| formula | space group | case | method | remark | result | measured |
|---|---|---|---|---|---|---|
| hcp Y | - | -1.2% biaxial strain in the (0001) plane | DFT-PBE | - | density of states N(E) averaged over approximately EF ± 0.2 eV 2.035 states/eV per atom; strain energy per atom 3.061 meV per atom; average in-plane normal stress (+ tensile, − compressive) -1.076 GPa | - |
| half-Heusler MnPtSn | F-43m | at 3 GPa | MACE-MPA-0 (machine-learned potential) | without LO-TO splitting | highest Γ-point phonon frequency 163 cm^-1 | - |
| TaWTe4 | - | sheet | DFT-PBEsol | - | calculated Eg 0.00 eV | - |
| ceria (CeO2) | - | +1% biaxial strain in the (001) plane | PET-OMat-S+D3(BJ) (machine-learned potential) | - | volume 13.5 Å³ per atom | unstrained CeO2 (Fm-3m): volume = 13.20 Å³/atom (diffraction) |
| WGa3 | I4/mmm | - | DFT (LDA) | - | density of states N(E) averaged over approximately EF ± 0.2 eV 0.728 states/eV per atom; mean magnitude of the group velocity on the Fermi surface 3.497 10⁵ m/s | - |
| CaAu2Si2 | I4/mmm | at 6 GPa | DFT (LDA) | - | volume 17.3 Å³ per atom | CaAu2Si2 (I4/mmm) at ambient pressure: volume = 18.70 Å³/atom (diffraction) |
| Hf2Zr3VN6 | C2 | -1.5% uniaxial strain along [010] | DFT-PBEsol | - | density of states N(E) averaged over approximately EF ± 0.4 eV 0.384 states/eV per atom; strain energy per atom 2.686 meV per atom; uniaxial tensile stress (negative in compression) -5.219 GPa | - |
| RhNi2Al3 | P-3m1 | - | DFT-PBE | without LO-TO splitting | highest Γ-point phonon frequency 338 cm^-1 | - |